DFT results

Mg3PbSe4 (Pmmm, no. 47); hybrid DFT (HSE06); calculated band gap E_g: 0.94 eV
CuAuSn (R-3m, no. 166); hybrid DFT (HSE06); calculated band gap E_g: 0.00 eV
LiBSnO4 (I-4); DD-RSH-CAM; calculated band gap E_g: 6.69 eV
VWGe2Si2 (C2/m); hybrid DFT (HSE06); calculated band gap E_g: 0.00 eV
Pb3Hg3SeTe5 (Pmm2, no. 25), at the lattice parameters of Cd3Hg3SeTe5; PBE0; calculated band gap E_g: 1.49 eV
La2PSe (P4/mmm, no. 123), at the lattice parameters of La2AsSe; hybrid DFT (HSE06); calculated band gap E_g: 0.00 eV
Ga5P2AsSb2 (I-4m2, no. 119); DFT (PBEsol); calculated band gap E_g: 0.27 eV
Al4Si (I4/m, no. 87); hybrid DFT (HSE06); calculated band gap E_g: 0.00 eV
Pt8Cu2ZnHg (I4/mmm, no. 139); hybrid DFT (HSE06); calculated band gap E_g: 0.00 eV
cesium silver bismuth bromide (Fm-3m, no. 225), at a pressure of 1 GPa; DFT (LDA); calculated band gap E_g: 1.03 eV [experiment: Cs2AgBiBr6 (double perovskite, Fm-3m) at ambient pressure: band gap 2.19 eV]
A15 Nb3Rh; HSEsol; calculated band gap E_g: 0.00 eV [experiment: band gap 0 eV (a metal, no gap)]
LiNbRhTl (F-43m, no. 216); HSE12s; calculated band gap E_g: 1.18 eV
YAgSe2 (P3m1); hybrid DFT (HSE06); calculated band gap E_g: 2.53 eV
CaAgSeCl (R-3m, no. 166); HSE06+D3; calculated band gap E_g: 2.63 eV
Ca2ZnHgAs2 (Cm, no. 8); r²SCAN+rVV10+SOC; calculated band gap E_g: 0.70 eV
PdNiSi2 (Pmn21); rSCAN; calculated band gap E_g: 0.00 eV
InGa6As5Sb2 (Imm2, no. 44), (001) plane strained biaxially by -2%; DFT (LDA); calculated band gap E_g: 0.00 eV
ZrIrSb (F-43m, no. 216); DFT (r2SCAN); calculated band gap E_g: 1.69 eV [experiment: optical gap 1.9 eV (diffuse reflectance)]
ZnInF6 (R-3, no. 148), strained +5.4% in shear between [0001] and [1-100]; DFT (r2SCAN); calculated band gap E_g: 0.00 eV
Sr2CdBi2 (Cmc21); hybrid DFT (HSE06); calculated band gap E_g: 0.46 eV
Na3LiH4Se4 (P1, no. 1); DD-PBE0; calculated band gap E_g: 5.02 eV
stannite copper cadmium tin selenide (I-42m, no. 121), +1.5% [001] uniaxial strain; r²SCAN+D3(BJ)+SOC; calculated band gap E_g: 0.00 eV [experiment: unstrained Cu2CdSnSe4 (I-42m): band gap 0.96 eV]
InGaPAs (P3m1); r²SCAN+D3(BJ); calculated band gap E_g: 0.73 eV
BaSeI (C2/m, no. 12); hybrid DFT (HSE06); calculated band gap E_g: 1.66 eV